Simulation summary

hybrid DFT (HSE06) predicts that SrPtF6 (Fm-3m) (+4.5% biaxial strain in the (001) plane, other dimensions held) (remark: doubtful) has a hole mass (harmonic mean over directions) of 7.639 m_e.
DFT-PBEsol predicts that Ba2PbO2S2 (P21/m) (remark: doubtful) has a hole mass (harmonic mean over directions) of 1.151 m_e.
DFT (r2SCAN) predicts that lanthanum oxide (La₂O₃) (No. 62) has a hole mass (harmonic mean over directions) of 2.466 m_e.
rev-vdW-DF2 predicts that ZrPt₂S₂Se₄ (No. 8) (remark: doubtful) has a hole mass (harmonic mean over directions) of 0.626 m_e.
DFT (r2SCAN) gives YbBiO₄ (No. 141) (remark: doubtful) a hole mass (harmonic mean over directions) of 1.223 m_e.
DFT-PBEsol gives boron nitride (BN) (No. 216) a hole mass (harmonic mean over directions) of 0.519 m_e.
MS0 gives Sr₁₀N₄SeS₃ (No. 1) (biaxial ε∥ = -3%, (010) plane) a hole mass (harmonic mean over directions) of 1.820 m_e.
DFT (r2SCAN) predicts that Ag2CaGeS2Se2 (Fmm2) has a hole mass (harmonic mean over directions) of 0.651 m_e.
r²SCAN+D3(BJ) predicts that C2H10BN (P21/c) (remark: doubtful) has a hole mass (harmonic mean over directions) of 2.872 m_e.
DFT (r2SCAN) gives B7NP6 (I-4m2) (-1.5% biaxial strain in the (001) plane) a hole mass (harmonic mean over directions) of 0.295 m_e, an energy relative to the unstrained cell of 6.871 meV/atom and a mean in-plane stress, positive in tension of -6.771 GPa.
DFT (LDA) gives C₂H₆Hg (No. 14) (1 GPa) (remark: doubtful) a hole mass (harmonic mean over directions) of 2.631 m_e.
HSE06+D3(BJ) predicts that C10H14N4O3 (P-1) (remark: doubtful) has a hole mass (harmonic mean over directions) of 6.312 m_e.
DFT-PBEsol gives Cs₃H₂F (No. 71) a hole mass (harmonic mean over directions) of 1.026 m_e, a median energy of the optical transitions of 8.311 eV, an energy relative to the Cmcm structure of -0.40 meV/atom, a shear modulus (Hill average) of 8.65 GPa and a Young's modulus (Hill average) of 21.53 GPa.
DFT (LDA) predicts that Cs2TlCl5 (I4mm) (-1.5% uniaxial strain along [110]) has a hole mass (harmonic mean over directions) of 1.595 m_e, an energy relative to the unstrained cell of 0.363 meV/atom and a uniaxial stress, positive in tension of -0.253 GPa.
Measurements on WSe2 (monolayer, P63/mmc) find a hole mass of 0.45 m_e (monolayer, temperature dependence of Shubnikov-de Haas oscillation amplitude). DFT (LDA) gives 2H-tungsten diselenide (under +3.38% shear between [11-20] and [1-100]) a hole mass (harmonic mean over directions) of 0.884 m_e.
r²SCAN+D3(BJ) predicts that PF4 (P1) (on the lattice of AsF4) (remark: doubtful) has a hole mass (harmonic mean over directions) of 6.046 m_e.
DFT-PBEsol gives lanthanum hafnate (La₂Hf₂O₇) (No. 4) (remark: doubtful: two programs disagree under PBEsol) a hole mass (harmonic mean over directions) of 3.319 m_e.
DFT (LDA) gives C₈H₄N₂S₂ (No. 14) (4 GPa) a hole mass (harmonic mean over directions) of 1.800 m_e.
DFT (r2SCAN) predicts that CuAgB₂S₄ (No. 82) has a hole mass (harmonic mean over directions) of 0.846 m_e.
DFT-PBEsol gives BeO (P42/mnm) (-2% uniaxial strain along [100]) a hole mass (harmonic mean over directions) of 1.442 m_e, an energy relative to the unstrained cell of 2.518 meV/atom and a uniaxial stress, positive in tension of -5.167 GPa.
DFT (r2SCAN) gives Ba₂YLuAu₂Te₆ (No. 12) a hole mass (harmonic mean over directions) of 0.285 m_e.
rMGGAC gives Cu₂ZnSiSe₂Te₂ (No. 5) (remark: doubtful: the run may have ended in a false, metastable or unconverged electronic or spin state) a hole mass (harmonic mean over directions) of 0.377 m_e.
TASK gives SrPtCl₆ (No. 166) a hole mass (harmonic mean over directions) of 3.124 m_e.
Measurements on InSe (hexagonal) find a hole mass of 0.5 m_e (in the basal plane). optPBE-vdW gives InSe (C2/m) a hole mass (harmonic mean over directions) of 0.297 m_e.